Formula, Space group, Case, Method, Result, lab value
yttrium diboride, I4/mmm, with the lattice vectors of YC2, DFT-PBEsol, "density of states within about 0.2 eV of the Fermi energy 0.441 states/eV per atom; average Fermi velocity 6.175 10⁵ m/s; orientationally averaged unscreened plasma frequency 6.071 eV; ħω_p,ab 4.724 eV; intraband plasma energy for polarisation parallel to the c axis 8.119 eV; (ρλ)_avg over directions 9.118 10⁻¹⁶ Ω m²", -
Cu, Fm-3m, -, DFT-PBE, density of states within about 0.2 eV of the Fermi energy 0.293 states/eV per atom; average Fermi velocity 11.26 10⁵ m/s; G_H 53.64 GPa; aggregate Young's modulus Y (VRH) 143.2 GPa; elastic modulus C11 180.0 GPa; elastic modulus C12 127.0 GPa, "shear modulus = 44.1 GPa (fcc, polycrystal, annealed bar), Young's modulus = 123 GPa (approximate), C11 = 170 GPa (fcc, single crystal, 298 K), C12 = 121.4 GPa (single crystal, 300 K)"
scandium dihydride, Fm-3m, with the lattice vectors of LuH2, DFT-PBEsol, density of states within about 0.2 eV of the Fermi energy 0.273 states/eV per atom; average Fermi velocity 5.053 10⁵ m/s, -
Pt2CuAg, P4/mmm, -, rSCAN, density of states within about 0.2 eV of the Fermi energy 0.679 states/eV per atom; average Fermi velocity 4.794 10⁵ m/s, -
delta-titanium hydride, -, -, DFT-PBE, density of states within about 0.2 eV of the Fermi energy 0.588 states/eV per atom; average Fermi velocity 1.903 10⁵ m/s, -
Mo2RuCu, P4mm, -, DFT (r2SCAN), density of states within about 0.2 eV of the Fermi energy 0.943 states/eV per atom; average Fermi velocity 2.677 10⁵ m/s, -
Pt2CuAl, P4/mmm, -, DFT (r2SCAN), density of states within about 0.2 eV of the Fermi energy 0.188 states/eV per atom; average Fermi velocity 6.707 10⁵ m/s, -
purple plague (AuAl2), Fm-3m, "(001) in-plane biaxial strain of +2%, no out-of-plane cell relaxation", DFT (LDA), density of states within about 0.2 eV of the Fermi energy 0.306 states/eV per atom; average Fermi velocity 10.80 10⁵ m/s; total energy per atom referenced to zero strain 10.92 meV/atom; avg. in-plane stress (+ = tension) 4.750 GPa, -
Ru2CuNi, P3m1, -, DFT-PBEsol, density of states within about 0.2 eV of the Fermi energy 1.079 states/eV per atom; average Fermi velocity 3.165 10⁵ m/s; G_H 104.2 GPa; aggregate Young's modulus Y (VRH) 274.4 GPa; elastic modulus C11 425.8 GPa; elastic modulus C12 192.8 GPa, -
TaRhCo2, P4/mmm, -, DFT (r2SCAN), density of states within about 0.2 eV of the Fermi energy 0.638 states/eV per atom; average Fermi velocity 3.547 10⁵ m/s, -
body-centered cubic vanadium, -, -, revPBE, density of states within about 0.2 eV of the Fermi energy 1.711 states/eV per atom; average Fermi velocity 4.086 10⁵ m/s, -
CoPtNiAl3, P4mm, with the lattice vectors of IrPtNiAl3, DFT-PBE, density of states within about 0.2 eV of the Fermi energy 0.494 states/eV per atom; spin polarization P close to the Fermi level 10.22 %; maximum site-projected spin moment 0.406 μB, -
B2 TiRu, Pm-3m, +3% biaxial strain in the (110) plane, DFT-PBE, density of states within about 0.2 eV of the Fermi energy 0.261 states/eV per atom; average Fermi velocity 6.894 10⁵ m/s; orientationally averaged unscreened plasma frequency 4.708 eV; (ρλ)_avg over directions 15.46 10⁻¹⁶ Ω m²; total energy per atom referenced to zero strain 27.79 meV/atom; avg. in-plane stress (+ = tension) 9.599 GPa, -
L11 NiCu, -, -, DFT (r2SCAN), density of states within about 0.2 eV of the Fermi energy 0.796 states/eV per atom; average Fermi velocity 3.709 10⁵ m/s, -
PtZn, P4/mmm, with the lattice vectors of NiZn, DFT (r2SCAN), "density of states within about 0.2 eV of the Fermi energy 0.164 states/eV per atom; average Fermi velocity 13.27 10⁵ m/s; orientationally averaged unscreened plasma frequency 8.421 eV; ħω_p,ab 7.330 eV; intraband plasma energy for polarisation parallel to the c axis 10.26 eV; (ρλ)_avg over directions 9.862 10⁻¹⁶ Ω m²", -
YHg2, P6/mmm, -, DFT-PBEsol, density of states within about 0.2 eV of the Fermi energy 0.583 states/eV per atom; average Fermi velocity 6.258 10⁵ m/s; G_H 35.39 GPa; aggregate Young's modulus Y (VRH) 92.01 GPa; elastic modulus C11 156.7 GPa; elastic modulus C12 71.07 GPa, -
Ta2WN3, P-62m, -, AM05, density of states within about 0.2 eV of the Fermi energy 0.485 states/eV per atom, -
potassium, Im-3m, -1.6% (110) biaxial strain, DFT-PBE, density of states within about 0.2 eV of the Fermi energy 0.654 states/eV per atom; average Fermi velocity 9.014 10⁵ m/s; orientationally averaged unscreened plasma frequency 4.642 eV; (ρλ)_avg over directions 20.21 10⁻¹⁶ Ω m²; total energy per atom referenced to zero strain 1.076 meV/atom; avg. in-plane stress (+ = tension) -0.184 GPa, "unstrained K (Im-3m): plasma energy = 3.84 eV (300 K, extrapolated from infrared, Drude fit from infrared)"
YPt3, Pm-3m, with the lattice vectors of ScPt3, DFT-PBEsol, density of states within about 0.2 eV of the Fermi energy 0.606 states/eV per atom; average Fermi velocity 4.470 10⁵ m/s; orientationally averaged unscreened plasma frequency 5.330 eV; (ρλ)_avg over directions 9.744 10⁻¹⁶ Ω m², -
copper dialuminide, Fm-3m, with the lattice vectors of AuAl2, DFT-PBEsol, density of states within about 0.2 eV of the Fermi energy 0.322 states/eV per atom; average Fermi velocity 10.73 10⁵ m/s; orientationally averaged unscreened plasma frequency 7.658 eV; (ρλ)_avg over directions 9.818 10⁻¹⁶ Ω m², -
antiperovskite CdCNi3, Pm-3m, -, DFT (LDA), density of states within about 0.2 eV of the Fermi energy 0.808 states/eV per atom, -
hcp yttrium, -, +1% (0001) biaxial strain, DFT-PBEsol, "density of states within about 0.2 eV of the Fermi energy 1.913 states/eV per atom; average Fermi velocity 2.676 10⁵ m/s; orientationally averaged unscreened plasma frequency 4.134 eV; ħω_p,ab 3.462 eV; intraband plasma energy for polarisation parallel to the c axis 5.225 eV; (ρλ)_avg over directions 10.07 10⁻¹⁶ Ω m²", -
rock-salt YS, Fm-3m, -1.6% biaxial strain in the (001) plane, rev-vdW-DF2, density of states within about 0.2 eV of the Fermi energy 0.427 states/eV per atom; average Fermi velocity 9.071 10⁵ m/s; total energy per atom referenced to zero strain 9.569 meV/atom; avg. in-plane stress (+ = tension) -4.807 GPa, -
hafnium dichloride, Fm-3m, -, DFT (r2SCAN), density of states within about 0.2 eV of the Fermi energy 1.319 states/eV per atom; average Fermi velocity 1.946 10⁵ m/s; orientationally averaged unscreened plasma frequency 2.963 eV; (ρλ)_avg over directions 12.16 10⁻¹⁶ Ω m², -